First-principles data

tantalum digermanide in P3212, trigonal by r²SCAN => electronic DOS in a window of about ±0.4 eV centered on the Fermi energy 0.301 states/eV per atom
Sr3PdCu in P21/m, monoclinic, (010) facet, film thickness 8.3 Å by r2SCAN+rVV10 => theoretical electronic band gap 0.00 eV
CrMo2WPt4Pd4 in Pmm2 by WC => net spin moment 0.18 μ_B/atom
NbMn4In in F-43m, cubic, indium-site lead, 1/4 substitution by GGA-PBEsol => electronic DOS in a window of about ±0.4 eV centered on the Fermi energy 1.162 states/eV per atom, spin polarization near the Fermi level 33.10 %, total spin moment per cell 12.82 Bohr magnetons, maximum atom-resolved spin moment 0.934 Bohr magnetons
lead monoxide in P63mc, hexagonal, atomically thin sheet, N = 4 layers by TASK => theoretical smallest direct gap 3.082 eV [experiment: bulk PbO (P4/nmm): smallest direct gap = 2.84 eV (300 K, optical absorption)]
BeZnSe2 in Pmc21, (010) surface, 6.6 Å film by HSE => ionisation energy 6.29 eV
La2Au2Ga in P4/mbm, Sr substituting for La, 1 in 12 by GGA-PBEsol => electronic DOS in a window of about ±0.4 eV centered on the Fermi energy 0.697 states/eV per atom
PdNb2Se6 in C2/m, monoclinic, neutral selenium vacancy (site 3 of 3), 27-atom cell, μi = μi(pure element) by HSE (remark: doubtful: it includes the strain energy of another functional's geometry) => formation energy E_f 1.69 eV
Nb5Mo4Co in P4/mmm, (110) surface, 9.0 Å film by r²SCAN => work function φ 4.51 eV
Si6C5Ge in P-4m2, tetragonal, neutral interstitial lithium, supercell of 48 atoms by GGA-PBEsol => electronic DOS in a window of about ±0.4 eV centered on the Fermi energy 0.102 states/eV per atom
Pd2Sn3 in P63/mmc, hexagonal, (0001) facet, film thickness 13.0 Å by GGA-PBEsol => work function φ 4.01 eV
In10N2As3PSb4 in Pm, monoclinic by r²SCAN => electronic DOS in a window of about ±0.4 eV centered on the Fermi energy 0.103 states/eV per atom
Sr2RuZnO6 in C2/m, monoclinic, strontium-site sodium, 1/8 substitution by HSE (remark: doubtful: the cells may be in different spin or electronic states, so their differences needn't come from the stated change) => ΔE_sub 4.69 eV
SrPtGe in P213, cubic, (001) facet, film thickness 6.6 Å by r2SCAN+D3(BJ)+SOC => electronic DOS in a window of about ±0.2 eV centered on the Fermi energy 0.456 states/eV per atom
HfZr3S8 in R-3m, rhombohedral, atomically thin sheet, thickness 1 layer by DFT-LDA => ionisation energy 6.37 eV
USb2O6 in C2/m, monoclinic, neutral oxygen vacancy (next to 1 U), supercell of 36 atoms by rVV10 (remark: doubtful) => maximum atom-resolved spin moment 0.998 Bohr magnetons
Ni8Au3 in C2/m, monoclinic by EAM (force field) => volume 12.6 Å^3/atom
LiLa2TaO6 in R-3, (11-20) surface, 8.5 Å film by HISS+SOC (remark: doubtful: the cells may differ in a second way, such as a distortion that only some of them made, so their differences needn't come from the stated change) => CBM depth below vacuum 2.00 eV
ScAuIn in P-6m2, hexagonal, (11-20) facet, film thickness 11.6 Å by HSE => theoretical electronic band gap 0.00 eV
In2Al3As3Sb2 in Imm2, orthorhombic, antimony-site phosphorus (next to 4 Al), 1/10 substitution by AM05 (remark: doubtful: it includes the strain energy of another functional's geometry) => ΔE_sub -0.75 eV
Li12Ta3BiO16 in R3m, rhombohedral by HSE => theoretical electronic band gap 4.35 eV
Ba4InO in I41/a, tetragonal, (001) facet, film thickness 13.5 Å by GGA-PBEsol => work function φ 2.12 eV
MgHgSe2 in Pmn21, orthorhombic, neutral selenium vacancy (next to 3 Hg and 1 Mg), supercell of 32 atoms by GGA-PBEsol => theoretical width of the largest electronic gap close to EF 1.157 eV, theoretical E_LUMO − E_HOMO 1.157 eV
Rb3HCl2 in P-3m1, trigonal, (11-20) facet, film thickness 9.0 Å by mBEEF => ionisation energy 4.15 eV
Sr2Mn3As2O2 in I4/mmm, (100) surface, 5.8 Å film by vdW-DF => net spin moment 1.01 μ_B/atom
Hf3Zr2S5Se5 in Cm by HSE06+D3(BJ) (remark: doubtful) => conduction-band effective mass 0.55 mₑ
CdMg4ZnTe6 in Cm, monoclinic by GGA-PBEsol => mh* (harmonic average over directions) 0.424 mₑ, alloy formation enthalpy from the Cm parent compounds CdZn5Te6 and CdMg5Te6 8.407 meV per atom
Zr5AlSb3 in P63/mcm, hexagonal, neutral antimony antisite on the aluminum site, supercell of 36 atoms by GGA-PBEsol => electronic DOS in a window of about ±0.4 eV centered on the Fermi energy 0.478 states/eV per atom
Ni3Ge2 in R-3m, rhombohedral, (0001) facet, film thickness 12.2 Å by HSE => electronic DOS in a window of about ±0.2 eV centered on the Fermi energy 0.413 states/eV per atom
NbWMo4 in Cmm2, orthorhombic, (100) facet, film thickness 4.7 Å by HISS => work function φ 3.86 eV
TaW5Mo6 in Immm, orthorhombic, neutral tungsten vacancy (site 1 of 3), supercell of 24 atoms by r2SCAN+SOC => electronic DOS in a window of about ±0.4 eV centered on the Fermi energy 0.569 states/eV per atom
Zr2TiO6 in P42/mnm, tetragonal, (100) facet, film thickness 7.1 Å by HSE => theoretical electronic band gap 4.45 eV